Calculated properties

Within PBE, KCuCl3 (Pm-3m, no. 221) (at the lattice parameters of KCdCl3) is found to have a net spin moment of 0.00 μ_B/atom. Fe2CoNi (P2/m, no. 10) (biaxially strained by -1.6% in the (100) plane) was studied in PBE, where its net spin moment equals 1.90 μ_B/atom. Fe2Pt3Pd3 (P4mm, no. 99) was studied in PBE, where its net spin moment equals 1.08 μ_B/atom. Ru3Co2Cu (Pm) (-3% uniaxial strain along [010], other dimensions held) was studied in PBE, where its net spin moment equals 0.40 μ_B/atom. MnFePd6 (Fm-3m, no. 225) (biaxially strained by +3% in the (001) plane) was studied in PBE, where its net spin moment equals 1.11 μ_B/atom. Within LDA, Sr2RuSnO6 (C2/m, no. 12) (+2% biaxial strain in (100), no Poisson relaxation) is found to have a net spin moment of 0.20 μ_B/atom. Within PBE, TiWCo4 (F-43m, no. 216) is found to have a net spin moment of 0.26 μ_B/atom. L12 Ni3Pt (Pm-3m, no. 221) was studied in PBEsol, where its net spin moment equals 0.59 μ_B/atom. Measurements on it find a saturation moment per atom of 0.415 μB (Cu3Au type, 0 K, ordered state). Within PBE, LaFeO3 (Imma, no. 74) is found to have a net spin moment of 0.62 μ_B/atom. Experimentally, LaFeO3 (orthorhombic perovskite, Pnma) has a saturation moment per atom of 0.0088 μB (single crystal, in a saturating field, weak ferromagnetic moment of canted antiferromagnet). Within r2SCAN, PrN (Fm-3m, no. 225) is found to have a net spin moment of 0.97 μ_B/atom. Within PBEsol, TiNiCuAl (P4mm, no. 99) (biaxially strained by -1.2% in the (001) plane) is found to have a net spin moment of 0.11 μ_B/atom. Mn3NiN (P4/mmm, no. 123) was studied in rev-vdW-DF2, where its net spin moment equals 0.92 μ_B/atom. Within r2SCAN, CaCu5-type ThNi5 (biaxially strained by +1.5% in the (0001) plane) is found to have a net spin moment of 0.23 μ_B/atom. Within PBE+D3(BJ), CuSn3O4 (Fmm2, no. 42) is found to have a net spin moment of 0.00 μ_B/atom. Within PBEsol, L12 Ni3Fe (Pm-3m) is found to have a net spin moment of 1.19 μ_B/atom. When it is measured, the saturation moment per atom is 1.2 μB (Cu3Au type, 0 K, ordered state). L21 MnFe2Al was studied in LDA (remark: not the ground state), where its net spin moment equals 0.50 μ_B/atom. As measured, it has a saturation moment per atom of 0.33 μB (spontaneous magnetisation). NdOBr (Cmme, no. 67) was studied in PBEsol, where its net spin moment equals 0.00 μ_B/atom. La3FeAl2O9 (Cmmm, no. 65) was studied in r²SCAN+rVV10, where its net spin moment equals 0.12 μ_B/atom. Within PBE, CaLa2CrO6 (R-3) is found to have a net spin moment of 0.20 μ_B/atom. Co2AlNi (P-6m2, no. 187) was studied in RPBE, where its net spin moment equals 0.88 μ_B/atom. Within PBE+U, CdNiCr2O6 (P1, no. 1) is found to have a net spin moment of 0.60 μ_B/atom. Within PBE0, MnSe (R-3m, no. 166) (at the lattice parameters of MnS) is found to have a net spin moment of 0.00 μ_B/atom. NbMn2Al (Fm-3m, no. 225) was studied in WC, where its net spin moment equals 0.49 μ_B/atom. Pb2FeTaO6 (Pmm2) (+2% biaxial strain in the (010) plane, other dimensions held) was studied in PBE (remark: not the ground state), where its net spin moment equals 0.45 μ_B/atom. Within LAK, Ru2FeSn (Fm-3m, no. 225) (biaxially strained by +2.4% in the (001) plane) is found to have a net spin moment of 1.14 μ_B/atom. Experimentally, unstrained Ru2FeSn (Heusler, Fm-3m) has a saturation moment per atom of 0.825 μB (77 K, in a field of 7 kOe). Within PBEsol, Ni2GeO4 (Fd-3m, no. 227) is found to have a net spin moment of 0.57 μ_B/atom. MnCr2Se2O10 (C2/m, no. 12) was studied in r2SCAN, where its net spin moment equals 0.33 μ_B/atom. Within PBE+D3(BJ), Mn2Sb2Te5 (P-3m1, no. 164) (-0.75% [11-20] uniaxial strain) is found to have a net spin moment of 1.07 μ_B/atom. Within PBE, Fe3Co4Ni2Si3 (P-3m1) (+1% biaxial strain in the (0001) plane) is found to have a net spin moment of 1.16 μ_B/atom. Within r2SCAN, SmPd2Ga2 (I4/mmm, no. 139) (-1.6% [100] uniaxial strain) is found to have a net spin moment of 1.21 μ_B/atom. CoAgAl2 (P4/mmm, no. 123) (biaxially strained by -2.4% in the (001) plane) was studied in r2SCAN, where its net spin moment equals 0.14 μ_B/atom. Within r2SCAN, YNi2F8 (I-42m, no. 121) is found to have a net spin moment of 0.46 μ_B/atom.